trigonal Sn₃GeS₂Se₆ (P3m1, No. 156) by r2SCAN+D3(BJ) => cell volume per atom 24.6 Å³ per atom
rhombohedral La₂SH₄ (R3̄m, No. 166) by LDA => hole effective mass (harmonic mean over directions) 0.298 mₑ, G_VRH 47.13 GPa, aggregate Young's modulus Y (VRH) 119.0 GPa, C11 172.0 GPa, C12 54.17 GPa
ScPdGa (Cmcm) by LDA => cell volume per atom 16.4 Å³ per atom
rhombohedral Zn₃InAlSe₅S (R3, No. 146) by PBEsol => cell volume per atom 23.4 Å³ per atom
monoclinic Ge₇C (Cm, No. 8) by r2SCAN => mass density 5.438 g/cm^3, mean NN distance 2.237 Å, cell parameter a 14.17 Å, b lattice parameter 3.819 Å, cell length c 6.600 Å, lattice angle β of the conventional cell 117.2 °
RbClF6 (R-3m) by PET-MAD-S 1.6 (machine-learned potential) => lowest zone-centre optic mode frequency (negative when imaginary) -48.98 cm^-1
orthorhombic nickel monoboride (Cmcm, No. 63) by PET-OMat-S (machine-learned potential) => formation enthalpy -0.22 eV/atom [expt.: formation enthalpy -46.4 kJ/mol, or -0.24 eV/atom (orthorhombic, 298 K)]
orthorhombic La₂PdIrAl₄ (Amm2, No. 38) by PBEsol (remark: without LO-TO splitting) => maximum zone-center phonon frequency (no LO-TO splitting) 337 cm^-1
tetragonal Fr₅CuO₂Te (P4/mmm, No. 123), (110) in-plane biaxial strain of -2% by r2SCAN+D3(BJ)-ATM => cell volume per atom 38.8 Å³ per atom
orthorhombic Hg₃ZnTe₄ (Amm2, No. 38), at p = 2 GPa by LDA => cell volume per atom 31.0 Å³ per atom
scheelite-type yttrium orthovanadate (I4₁/a, No. 88), uniaxially strained by -1% along [001] by PBE0 => calculated Eg 5.14 eV [expt.: unstrained YVO4 (I41/amd): optical gap 4.0 eV (absorption edge, approximate)]
tetragonal Ga₂Al₄P₃As₃ (P4̄m2, No. 115) by M06-2X => calculated Eg 3.88 eV
GaSeI (C2/m) by HSE06+D3 => mass density 4.537 g/cm^3, mean NN distance 2.476 Å, cell parameter a 15.24 Å, b lattice parameter 3.920 Å, cell length c 7.205 Å, lattice angle β of the conventional cell 110.4 ° [expt.: GaSeI (phase not stated): density 4.23 g/cm³]
Sc4SeS5 (Pm) by vdW-DF2 => hole effective mass (harmonic mean over directions) 0.449 mₑ, alloy formation enthalpy from the P21/m parent compounds Sc₂Se₃ and Sc₂S₃ 2.359 meV/atom
monoclinic Ca₃FeCu₂O₆ (C2/m, No. 12) by PBEsol => bulk modulus B 131 GPa
tetragonal Zn₂SnSe₄ (I4̄, No. 82) by SevenNet-l3i5+D3(BJ) (machine-learned potential) => formation enthalpy -0.51 eV/atom
hexagonal TiSTe (P6̄m2, No. 187), at p = 3 GPa by rVV10 => cell volume per atom 21.9 Å³ per atom
rhombohedral PdHgF₆ (R3̄, No. 148) by r2SCAN+rVV10 (remark: doubtful) => hole effective mass (harmonic mean over directions) 2.726 mₑ
rhombohedral NaAlSe₂ (R3m, No. 160) by r2SCAN => average lattice thermal conductivity at 300 K 3.466 W m-1 K-1, in-plane (⊥ c) lattice thermal conductivity at 300 K 4.276 W m-1 K-1, lattice thermal conductivity κL along c at 300 K 1.847 W m-1 K-1, average lattice thermal conductivity of the isotopically pure crystal at 300 K 3.504 W m-1 K-1
orthorhombic WMoGeSi₃ (Amm2, No. 38) by PET-MAD-S 1.6 (machine-learned potential) => G_VRH 162.3 GPa, aggregate Young's modulus Y (VRH) 379.6 GPa, Poisson's ratio (Hill) 0.169, polycrystalline longitudinal sound velocity 6.801 km/s, vt (polycrystal) 4.292 km/s, Debye temperature (elastic) 587.4 K
vacancy-ordered double perovskite rubidium hexachlorozirconate by PET-MAD-S 1.6 (machine-learned potential) => cell volume per atom 29.7 Å³ per atom [expt.: volume 29.29 Å³/atom (diffraction)]
monoclinic In₃GaAs₃Sb (Pm, No. 6) by LDA => formation enthalpy -0.17 eV/atom
orthorhombic La₂MnCo₃Ge₄ (C222, No. 21) by PBEsol (remark: doubtful: the cell and its end members may not have kept one structure) => alloy formation enthalpy from the I4/mmm parent compounds LaMn₂Ge₂ and LaCo₂Ge₂ 3.795 meV/atom
trigonal RbMgTeI (P3m1, No. 156) by r2SCAN => hole effective mass (harmonic mean over directions) 0.545 mₑ